Calculated properties

- B2 TiRu [No. 221]: PBE formation energy from the elements -0.76 eV/atom [observed: formation enthalpy = -154 kJ/mol (calorimetry)]
- TaWTi₂ [No. 216]: PBEsol formation energy from the elements 0.01 eV/atom
- ordered InP₀.₅As₀.₅ [No. 122]: r2SCAN (remark: doubtful: it includes the strain energy of another functional's geometry) formation energy from the elements -0.38 eV/atom
- NbVN₂ [No. 187]: PBE formation energy from the elements -1.25 eV/atom